DFT results

[RPA@r2SCAN] KAlSe2 [R-3m]: formation energy = -1.26 eV per atom
[PBEsol] ZnRh3 [No. 221]: formation energy = -0.09 eV per atom
[HSE06] Ge2C3 [No. 119]: theoretical smallest direct gap = 1.933 eV
[SCAN] NbHfN2 [No. 51]: volume = 11.1 Å³ per atom
[GW (G0W0@PBE)] BiSBr [No. 11], ε_biax = +1.6% in the (100) plane: theoretical smallest direct gap = 2.643 eV; vs lab value: BiSBr (Pnma): smallest direct gap 2.03 eV (film, photothermal deflection spectroscopy)
[PBEsol] Y2Si2S7 [No. 12]: theoretical band gap = 1.32 eV
[LDA] AlHBr [No. 71] (remark: doubtful): mean electronic relative permittivity = 8.501, long-wavelength refractive index (mean over directions) = 2.916
[r²SCAN] BaCu2P4 [Fddd]: formation energy = -0.37 eV per atom
[LDA] Rb4Na2PAs [P-6m2]: theoretical smallest direct gap = 0.252 eV
[PET-MAD-S 1.6 (machine-learned potential)] Na2PdH6 [Fm-3m]: volume = 10.7 Å³ per atom
[PBEsol] Zn2Hg2MgSe5 [No. 119]: electron effective mass = 0.05 electron masses
[LDA] Sn3Ag2Ba [No. 191]: theoretical band gap = 0.00 eV
[r²SCAN] TiW4Ta2 [No. 166]: density = 16.53 g/cm³, mean distance to the nearest neighbour = 2.729 Å, lattice constant a = 4.556 Å, lattice constant c = 19.19 Å, mean distance from the Ti site to its 8 nearest neighbours = 2.775 Å
[r²SCAN] Ba3GeS2O3 [R3m] (remark: doubtful: the cell and its end members may not have kept one structure): energy of mixing from Ba3GeO5 and Ba3GeS5 in the P-43m structure = 28.27 meV/atom
[AM05+U] AgCuFr2SO3 [No. 8] (remark: doubtful: the cell and its end members may not have kept one structure): energy of mixing from Fr2CuAgO4 and Fr2CuAgS4 in the Amm2 structure = 44.09 meV/atom
[LDA] Zn3CdSe3Te [No. 25], uniaxially strained by +2.4% along [010]: energy relative to the unstrained cell = 3.010 meV/atom, uniaxial stress, positive in tension = 1.624 GPa
[LDA] CdBeSeTe [No. 24]: volume = 23.7 Å³ per atom
[WC] CoFeWSi [No. 216], keeping the NbFeCoSi lattice: density of states within about 0.2 eV of the Fermi level = 0.980 states/eV per atom, mean Fermi velocity = 2.412 10⁵ m/s, spin polarisation near the Fermi level = -14.32 %, largest spin moment on one atom = 1.264 μB
[SevenNet-l3i5 (machine-learned potential)] Sn2PbSi [I-42d]: formation energy = 0.20 eV per atom
[optPBE-vdW] ordered GaP0.75Sb0.25 [No. 38]: volume = 23.3 Å³ per atom
[HSE06] WRu3Ge4 [R3]: density of states within about 0.2 eV of the Fermi level = 0.374 states/eV per atom, shear modulus (Hill average) = 88.33 GPa, Young's modulus (Hill average) = 231.7 GPa, elastic constant C11 = 353.3 GPa, elastic constant C12 = 143.3 GPa, elastic constant C13 = 112.8 GPa
[r²SCAN] LuHfB4 [No. 47]: volume = 10.5 Å³ per atom
[PET-MAD-S 1.6 (machine-learned potential)] Pb3BiZr4La4 [No. 107]: bulk modulus = 63 GPa
[PET-OMAD-S+D3(BJ) (machine-learned potential)] Ga3InSb4Se4 [No. 8]: shear modulus (Hill average) = 14.10 GPa, Young's modulus (Hill average) = 36.18 GPa, highest zone-centre vibration of the computed cell = 259.5 cm⁻¹, energy of mixing from InSbSe and GaSbSe in the Pm structure = 6.630 meV/atom, Poisson's ratio (Hill average) = 0.283
[MACE-MPA-0 (machine-learned potential)] In2AlRbI6 [No. 146]: formation energy = -0.85 eV per atom
[OFR2] SrZn2 [P4/nmm]: density of states within about 0.2 eV of the Fermi level = 0.690 states/eV per atom
[PET-OMat-S (machine-learned potential)] Mn3HgS2Te2 [No. 160] (remark: not the ground state): formation energy = -0.26 eV per atom
[r2SCAN+SOC] ordered Mg0.5Zn0.5Sc [No. 99]: volume = 21.1 Å³ per atom
[PBEsol] IrV5 [No. 65]: lowest optical phonon at the zone centre (negative if imaginary) = 145.6 cm⁻¹
[r²SCAN] Rb2ZrCl2I4 [C2/m], +1.5% biaxial strain in the (001) plane: theoretical band gap = 2.29 eV
[r²SCAN] Zr2Sc8CdMg [No. 139], ε_biax = -0.8% in the (110) plane: strain normal to the (110) plane = 0.524 %
[PET-OMat-S (machine-learned potential)] AlGa2HgY [No. 22]: volume = 20.6 Å³ per atom